Simulation summary

TaV2Ni6Hg3 [Cmmm]; HISS+SOC; density of states within about 0.4 eV of the Fermi energy 0.409 states/eV per atom
tetragonal In2Cu2NiAuHf2 [P-4m2]; HSE; theoretical band-gap energy 0.0 eV
NTe [Cmcm]; rev-vdW-DF2; average volume per atom 19 Å^3/atom
orthorhombic PdAg2Se2 [Cmc21]; PET-OMat-S (machine-learned potential); formation energy -0.2 eV/atom
rhombohedral Ti2S3 [R-3], [11-20] axis strained uniaxially by +1.5%; HSE; density of states within about 0.2 eV of the Fermi energy 0.351 states/eV per atom; energy difference ΔE with respect to the unstrained lattice 1.846 meV/atom; σ_uniaxial (tensile > 0) 2.171 GPa
monoclinic ordered Sn0.5Si3.5C [Cm], biaxial ε∥ = -0.8%, (001) plane; HSE (remark: doubtful); theoretical minimum direct band gap 0.781 eV
cubic HgFe4Ta [F-43m]; DFT-LDA; density of states within about 0.2 eV of the Fermi energy 0.874 states/eV per atom; spin polarisation in the vicinity of the Fermi level -24.46 %; maximum spin magnetic moment on a single atom 1.453 μB
NiC2O4 [P21/c]; r²SCAN (remark: doubtful: it includes the strain energy of another functional's geometry); formation energy -1.2 eV/atom; vs measured: formation enthalpy = -1.269 eV/atom (National Bureau of Standards tables' recommended value)
tetragonal Co2B [I4/mcm], [110] axis strained uniaxially by +1%; PET-OMat-S (machine-learned potential); energy difference ΔE with respect to the unstrained lattice 0.772 meV/atom; σ_uniaxial (tensile > 0) 2.921 GPa
tetragonal CrCuBaAs2 [I-4m2], magnetic moments in a 120° spiral; r²SCAN; total magnetic moment per atom 0.0 μB/atom
cubic VS2 [Fd-3m]; GGA-PBEsol; average volume per atom 16 Å^3/atom
36H-SiC [P3m1], +0.5% biaxial strain in the (0001) plane; HSE; theoretical band-gap energy 2.7 eV; vs measured: unstrained SiC (6H): band gap = 3.0 eV (indirect, approximate)
monoclinic CrNa3H6 [C2/m], -1.5% biaxial strain parallel to (001), zero out-of-plane strain; r²SCAN; maximum spin magnetic moment on a single atom 2.973 μB; median ħω of optical transitions 6.835 eV; energy difference ΔE with respect to the unstrained lattice 1.450 meV/atom; average in-plane stress (tensile positive) -1.321 GPa
orthorhombic Ga5AlCu2La2 [Amm2], [001] axis strained uniaxially by +2.4%; HISS+SOC; theoretical band-gap energy 0.0 eV
Al3PAs2 [Immm]; r²SCAN+D4; density of states within about 0.2 eV of the Fermi energy 0.315 states/eV per atom
trigonal In3Ag2Ni6Pd [P3m1]; GGA-PBEsol; density of states within about 0.4 eV of the Fermi energy 0.860 states/eV per atom
orthorhombic Ru2MoZr3Si3 [Amm2], [001] axis strained uniaxially by -0.5%; PET-MAD-S 1.6 (machine-learned potential); average volume per atom 16 Å^3/atom
rhombohedral AgMoCl6 [R-3]; BEEF-vdW (remark: doubtful: it includes the strain energy of another functional's geometry); formation energy -0.8 eV/atom
orthorhombic Tl2BaO4 [Cmcm], [001] axis strained uniaxially by +1.5%; HSE; theoretical minimum direct band gap 1.309 eV
Ti5Mo4Fe [P4/mmm]; SevenNet-l3i5 (machine-learned potential); Voigt–Reuss–Hill shear modulus 48.58 GPa; Young's modulus (Voigt–Reuss–Hill average) 135.1 GPa; single-crystal elastic constant C11 274.2 GPa; single-crystal elastic constant C12 166.9 GPa; single-crystal elastic constant C13 170.6 GPa; single-crystal elastic constant C33 282.2 GPa
Au3Hg2In3Se8 [P-4]; PET-OMat-S (machine-learned potential) (remark: without LO-TO splitting); top zone-centre optical mode 191 1/cm
CdZn5STe3Se2 [Pm], on the lattice of MgZn5STe3Se2; DFT-LDA; hole conductivity effective mass (directional harmonic mean) 0.213 mₑ
orthorhombic SnSrO3 [Imma], [010] axis strained uniaxially by +1.2%; mTASK; electron effective mass m* 0.33 mₑ
In2Ga2P3Sb [Cm], +1.5% biaxial strain in the (010) plane; MACE-MPA-0 (machine-learned potential); average volume per atom 26 Å^3/atom
Ru3Ni [Pmm2], +1.5% biaxial strain in the (001) plane, other dimensions held; WC; theoretical band-gap energy 0.0 eV
tetragonal AlNaSe2 [I-42d]; MACE-MPA-0 (machine-learned potential); bulk elastic modulus 31 GPa
hexagonal AlGa2N2Sb [P63mc]; rev-vdW-DF2 (remark: doubtful); density of states within about 0.4 eV of the Fermi energy 0.204 states/eV per atom
AgNi2IO6 [R3]; HISS (remark: not the ground state); maximum spin magnetic moment on a single atom 1.801 μB
trigonal Ti3NO2 [P-3m1]; PBEsol+DMFT; maximum long-time d-shell magnetic moment in the paramagnetic phase 0.418 μB; max. instantaneous d moment 1.610 μB; quasiparticle mass enhancement 1.430
tetragonal AgWHf [P4/nmm], at the lattice parameters of HfTaAg; HSE; density of states within about 0.2 eV of the Fermi energy 0.348 states/eV per atom
Sn [R-3m]; GGA-PBEsol; density of states within about 0.2 eV of the Fermi energy 0.544 states/eV per atom; mean carrier speed at the Fermi energy 12.76 10⁵ m/s
monoclinic Hg2Cs2Br2I3Cl [Pm], [001] axis strained by +1.6%, remaining dimensions unchanged; RS-DDH (remark: doubtful: the cell may not be fully relaxed); theoretical band-gap energy 4.0 eV